DFT results

Within GW (G₀W₀@PBE), 4BS (Pb₅SO₈) (+2% equibiaxial strain in (001), other strain components zero) is found to have a computed band gap Eg of 3.21 eV.
Within DFT (r2SCAN), Hf₄CrCN₄ (space group I4mm, #107) is found to have an E_form of -1.63 eV/atom.
Within DFT (r2SCAN), Au₅Zn₄Al (space group P4/mmm, #123) (keeping the Pd₅Zn₄Al lattice) is found to have a computed band gap Eg of 0.00 eV.
Within r2SCAN0, Cu2HgTiS4 (space group I-42m) is found to have a computed band gap Eg of 2.10 eV.
Rb₂VBr₅ (space group I4mm, #107) (uniaxially strained by -2.4% along [001], zero transverse strain) was studied in DFT-PBEsol, where its spin polarization near EF equals 100 %, its highest spin moment of any atom equals 1.863 μB, its ΔE vs. the undeformed cell equals 1.092 meV/atom and its uniaxial stress (tension positive) equals -0.399 GPa.
Ga₄AlP₂As₃ (space group Imm2, #44) ((010) in-plane biaxial strain of -2.4%) was studied in DFT (r2SCAN), where its computed Eg (direct) equals 1.242 eV.
Ir4SiGe (space group Pmn21) was studied in DFT-PBEsol, where its V/N equals 13.7 Å3/atom.
Within DFT (r2SCAN), Na₂HgSnSSe₃ (space group Cm, #8) is found to have a computed band gap Eg of 0.82 eV.
Sc₆Ru₃Ir₂ (space group Immm, #71) was studied in hybrid DFT (HSE06), where its computed band gap Eg equals 0.00 eV.
Ba2TiTaO6 (space group Fm-3m) was studied in v2-sregTM, where its reflectivity at 589 nm equals 7.362 %, its n at 589 nm equals 1.737, its imaginary refractive index (589 nm) equals 0.097, its n at 193 nm equals 1.990 and its imaginary refractive index (193 nm) equals 0.941.
Hf₂Zr₂TiSe₁₀ (space group R3m, #160) was studied in DFT-PBEsol, where its density of electronic states g(E) within roughly 0.4 eV on either side of the Fermi level equals 0.458 states/eV per atom.
V₆C₃P (space group R3, #146) was studied in PET-OMAD-S (machine-learned potential) (remark: without LO-TO splitting), where its ω_max(Γ) equals 712 cm^-1.
Within SevenNet-0 (machine-learned potential), litharge (lead(II) oxide) (remark: doubtful: it includes the strain energy of another functional's geometry) is found to have an E_form of -1.14 eV/atom. Experimentally, PbO (P4/nmm) has a formation enthalpy of -1.126 eV/atom (litharge, 298 K).
C8H6S2 (space group P21/c) (+1.5% uniaxial strain along [001]) was studied in r2SCAN+D3(BJ), where its V/N equals 11.5 Å3/atom. As measured, unstrained C8H6S2 (P21/c) has a volume of 11.96 Å³/atom (173 K, diffraction).
Au3Ag6In2 (space group C2/m) was studied in MS1 (remark: doubtful: it includes the strain energy of another functional's geometry), where its E_form equals -0.12 eV/atom.
Within DFT (r2SCAN), SrMg₂Hg₆ (space group Immm, #71) ((001) in-plane biaxial strain of +1.2%) is found to have a longest Hg–X distance (X = first-shell neighbor) of 3.919 Å and a relative change in the (001) interplanar spacing of -0.941 %.